| crystal | space group | system | theory | remark | result | expt. |
|---|---|---|---|---|---|---|
| Li2HgBi | F-43m | - | DFT-PBE | - | volume 23.2 Å³ per atom | - |
| Li2TaNbO6 | C2/c | - | DFT-PBEsol | - | formation energy -2.68 eV per atom | - |
| CsNbO3 | Amm2 | - | DFT-PBEsol | doubtful: it relaxed to a cell whose proportions differ from the given one's by over 8% | hole mass (harmonic mean over directions) 2.325 m_e | - |
| half-Heusler BiCoZr | - | uniaxial strain ε = -0.75% along [110] | B3LYP | - | theoretical smallest direct gap 2.839 eV | - |
| ReMoSTe3 | P3m1, No. 156 | - | DFT-r2SCAN | - | density of states within about 0.2 eV of the Fermi level 0.510 states/eV per atom | - |
| Ni2Ti2N3F3 | R3 | - | DFT-PBE | - | magnetic moment 0.40 μB per atom | - |
| Ga5Mn6Si2 | P-62m, No. 189 | - | DFT-PBE | - | largest spin moment on one atom 2.550 μB | - |
| beta-bismuth(I) iodide | - | relaxed from C2/m polymorph 1 | HSE06@PBE | - | theoretical smallest direct gap 0.996 eV | band gap 0.12 eV (at 316 K, by angle-resolved photoemission, on a single crystal) |